DFT results

- SnGe (C2/m), -0.8% biaxial strain in the (001) plane: r²SCAN cell volume per atom 28.4 Å^3/atom
- YSc2In2N5 (R3m, rhombohedral), uniaxially strained by +1.5% along [0001]: MACE-MPA-0 (machine-learned potential) cell volume per atom 12.9 Å^3/atom
- Ni5PbGe (P4/mmm, tetragonal): GGA-PBEsol cell volume per atom 13.1 Å^3/atom
- Zr6AlSnC2 (Fm-3m, cubic): GGA-PBEsol cell volume per atom 18.2 Å^3/atom
- Ti2Co2Cu2PbAl (P-4m2, tetragonal): SevenNet-l3i5 (machine-learned potential) cell volume per atom 14.0 Å^3/atom
- SiSn (P63mc): GGA-PBEsol cell volume per atom 26.9 Å^3/atom
- MnFe (Cmmm, orthorhombic): GGA-PBEsol (remark: doubtful) cell volume per atom 10.4 Å^3/atom
- MgCoPI (Pmm2): GGA-PBEsol (remark: doubtful: it relaxed to a cell whose proportions differ from the given one's by over 8%) cell volume per atom 23.7 Å^3/atom
- Ru3CuAl2 (P3m1, trigonal): HSE cell volume per atom 13.4 Å^3/atom
- BaCrO4 (I41/a, tetragonal), uniaxially strained by -1% along [100]: PET-MAD-S 1.6 (machine-learned potential) cell volume per atom 15.6 Å^3/atom [measured: unstrained BaCrO4 (Pnma): volume 15.38 Å³/atom (diffraction)]
- MnFe4Pd2Ni (P4/mmm, tetragonal): r²SCAN cell volume per atom 13.0 Å^3/atom
- CsBe4Bi3 (P4/mmm): r²SCAN cell volume per atom 25.2 Å^3/atom
- Sc2TeS (P4/mmm): DFT-LDA cell volume per atom 20.3 Å^3/atom
- Ti5Te4 (I4/m, tetragonal): DFT-LDA cell volume per atom 20.5 Å^3/atom [measured: volume 21.65 Å³/atom (diffraction)]
- Ba3Mg6Pt3Ag2Au (Fmm2): GGA-PBEsol cell volume per atom 23.6 Å^3/atom
- In4SiS4 (Cc, monoclinic): GGA-PBEsol cell volume per atom 24.4 Å^3/atom
- Cs3Na2Cl3IBr (I-4m2, tetragonal): PET-MAD-S 1.6 (machine-learned potential) cell volume per atom 41.0 Å^3/atom
- NiAl3 (Pmmm, orthorhombic), biaxial ε_∥ = +1.6%, (001) plane: vdW-DF cell volume per atom 14.9 Å^3/atom
- sphalerite-type CdSe, biaxial ε_∥ = +2.4%, (110) plane: HSE cell volume per atom 29.8 Å^3/atom [measured: unstrained CdSe (P63mc): volume 28.05 Å³/atom (diffraction)]
- SiTe2 (I4/mcm, tetragonal), P = 3 GPa: WC cell volume per atom 23.7 Å^3/atom
- Sr2Pd3Sb4 (P-4m2): r²SCAN cell volume per atom 25.7 Å^3/atom
- IrIn2 (Fddd, orthorhombic): optB88-vdW cell volume per atom 20.7 Å^3/atom
- SnSiGe2 (Pmc21, orthorhombic): GGA-PBEsol cell volume per atom 24.6 Å^3/atom
- BaAuSn (Pmmm, orthorhombic): PET-OMat-S (machine-learned potential) cell volume per atom 32.9 Å^3/atom
- TiRhAuSn (F-43m): DFT-LDA cell volume per atom 16.3 Å^3/atom
- Cd3Mg3S2Se4 (P3m1), -1% uniaxial strain along [11-20]: HSE cell volume per atom 26.3 Å^3/atom
- Nb (Im-3m): LAK cell volume per atom 19.0 Å^3/atom [measured: volume 18.56 Å³/atom (diffraction)]
- Ag3NbSeTe3 (R3m): HSE cell volume per atom 33.2 Å^3/atom
- Fe5Al3 (Im-3m, cubic), biaxial ε_∥ = -1%, (001) plane: r²SCAN (remark: doubtful) cell volume per atom 12.7 Å^3/atom
- Na2LiNiH6 (Fm-3m, cubic), P = 6 GPa: r²SCAN cell volume per atom 7.8 Å^3/atom
- Ca2PtRhSi2 (P21/m, monoclinic): r²SCAN cell volume per atom 19.8 Å^3/atom
- NbMoSiC3 (P3m1, trigonal), ordered P3m1 structure with 43% unlike-atom pairs: GGA-PBEsol cell volume per atom 12.3 Å^3/atom